When PbHgTe2 in P4/mmm (on the lattice of CdHgTe2) is calculated with PBEsol+D3(BJ), the calculated band-gap energy is 0.00 eV.
We ran DFT (r2SCAN) on GaAl3O6 in R3 and found that its calculated band-gap energy is 5.77 eV. In experiments on GaAl3O6 (alloy, R-3c), the band gap is 7.88 eV (film, XPS energy-loss onset).
When cubic BaTiO3 in Pm-3m (-1.5% biaxial strain in the (001) plane) is calculated with GW (G₀W₀@LDA), the calculated band-gap energy is 3.13 eV. Experiment gives unstrained BaTiO3 (Pm-3m) a band gap of 3.41 eV (thermal gap from high-temperature equilibrium conductivity (above 600 C), conductivity minimum vs PO2).
When rock-salt ZnO is calculated with GW (G₀W₀@PBE), the calculated band-gap energy is 1.97 eV. Experiment gives ZnO (P63mc) a band gap of 3.37 eV (powder, 10 K, photoluminescence).
We ran SCAN on HfV4C3 in P6_3/mmc and found that its calculated band-gap energy is 0.00 eV.
We ran DFT (LDA) on Sn3Sb4 in P6_3/m (at 4.5 GPa) and found that its calculated band-gap energy is 0.00 eV.
We ran DFT (PBE) on a freestanding sheet of HfZrTaS6 (+1.5% biaxial strain in its plane) and found that its calculated band-gap energy is 0.00 eV.
We ran PBE+D3(BJ) on Tl2Ga2SSe3 in P3m1 (remark: doubtful: the gap is so narrow that the bands may be crossed or inverted) and found that its calculated band-gap energy is 0.13 eV.
We ran hybrid DFT (HSE06) on InGaO3 in R-3 (-2.4% uniaxial strain along [1-100], other dimensions held) and found that its calculated band-gap energy is 3.31 eV. Experiment gives unstrained InGaO3 (β-Ga2O3 type, C2/m) a band gap of 3.3 eV (approximate).
When SiGe3 in P-6m2 (+1% uniaxial strain along [1-100]) is calculated with GFN1-xTB (tight binding), the calculated band-gap energy is 0.00 eV.
We ran HSE06@PBE on SiO2 in I4/mmm and found that its calculated band-gap energy is 7.19 eV. Experimentally, SiO2 (phase not stated) has a band gap of 8.95 eV.
When a freestanding sheet of CoBr2 is calculated with DFT (r2SCAN), the calculated band-gap energy is 1.53 eV.